Calculated properties

Task: estimate the r2SCAN result for Cs2KAg3C6 (C2/m, #12).
Answer: m_e* 0.50 m_0

Task: estimate the r2SCAN+D3(BJ)-ATM result for LiCuGa2Se4 (I-42m, #121).
Answer: ΔH_f -0.79 eV per atom

Task: estimate the HSE06 result for VSn3 (I4/mmm) (remark: doubtful: differences from other cells or methods may come from unequal k-meshes, smearings or other settings).
Answer: maximum atom-resolved spin moment 3.159 Bohr magnetons

Task: estimate the r2SCAN+rVV10 result for SnPt2SSe5 (P3m1, #156).
Answer: ΔH_f -0.44 eV per atom

Measurements on unstrained BAs (F-43m) find a volume of 13.63 Å³/atom (diffraction).
Q: What does HSE06 give for cubic boron arsenide (-1% biaxial strain in the (110) plane)?
A: The cell volume per atom is 13.3 A^3/atom.

Q: What does PBEsol give for InGa5Sb3As3 (P3m1, #156)?
A: The cell volume per atom is 26.5 A^3/atom.

Task: estimate the LDA result for calcium trisulfide (CaS3) (Aea2, #41).
Answer: calculated smallest valence-to-conduction band gap at the same k-point 0.595 eV

Q: What does PBEsol give for YCuZn5 (P4/mmm, #123)?
A: The cell volume per atom is 16.8 A^3/atom.

Q: What does PBEsol give for In4P2AsSb (I-42m, #121)?
A: The cell volume per atom is 28.2 A^3/atom.

Q: What does HSE06 give for WAlO4 (C2/m, #12) (-1% biaxial strain in the (010) plane)?
A: The calculated band gap E_g is 2.34 eV.

Q: What does LDA give for Ca4ClF7 (Pm, #6) (remark: doubtful: it includes the strain energy of another functional's geometry)?
A: The ΔH_f is -3.90 eV per atom.

Q: What does LDA (VWN) give for HfNbMo6 (P4/mmm, #123)?
A: The density of states within about 0.2 eV of the Fermi energy is 0.612 states/eV per atom.

Q: What does r2SCAN give for TiCu2Al (Fm-3m)?
A: The density of states within about 0.2 eV of the Fermi energy is 0.397 states/eV per atom and the mean carrier speed at the Fermi energy is 5.333 10⁵ m/s.

Task: estimate the r2SCAN result for TbRu2B2 (I4/mmm, #139) (-1.5% uniaxial strain along [110]).
Answer: cell volume per atom 14.5 A^3/atom

Q: What does HSE06 give for K2HgTe2 (I4/mmm, #139)?
A: The cell volume per atom is 47.2 A^3/atom.

Measurements on Gd2O3 (Ia-3) find a volume of 15.70 Å³/atom (diffraction).
Task: estimate the MACE-MPA-0 (machine-learned potential) result for hexagonal gadolinium oxide (P-3m1, #164).
Answer: cell volume per atom 14.4 A^3/atom

Q: What does PBEsol give for RbNaPtC2 (P3m1, #156)?
A: The bulk modulus B is 45 GPa.

Task: estimate the BLYP+D3(BJ) result for Cs2MgI2Cl2 (I4/mmm, #139).
Answer: ⟨ε_∞⟩ 3.167, static refractive index n(0) averaged over directions 1.780 and optical birefringence (extraordinary minus ordinary) 0.025

Task: estimate the optB88-vdW result for BaMg2Cu2 (I4/mmm, #139) (on the lattice of CaMg2Cu2).
Answer: density of states within about 0.2 eV of the Fermi energy 0.507 states/eV per atom

Task: estimate the PET-MAD-S 1.6+D3(BJ) (machine-learned potential) result for AuInS2 (R-3m, #166) (+2% uniaxial strain along [0001]).
Answer: cell volume per atom 23.4 A^3/atom

Q: What does ωB97X give for SrCaBr4 (Cmmm)?
A: The calculated band gap E_g is 9.95 eV.

Q: What does HSE06 give for B19 WIr (+0.8% biaxial strain in the (001) plane)?
A: The calculated band gap E_g is 0.00 eV.

Q: What does PBEsol give for BaAl2O4 (P6322) (-1.5% uniaxial strain along [1-100])?
A: The minimum optical phonon frequency ω_min at the Γ point (imaginary modes negative) is 42.61 cm⁻¹.

Q: What does MACE-MPA-0 (machine-learned potential) give for SnPb2Si5 (Cm)?
A: The cell volume per atom is 26.6 A^3/atom.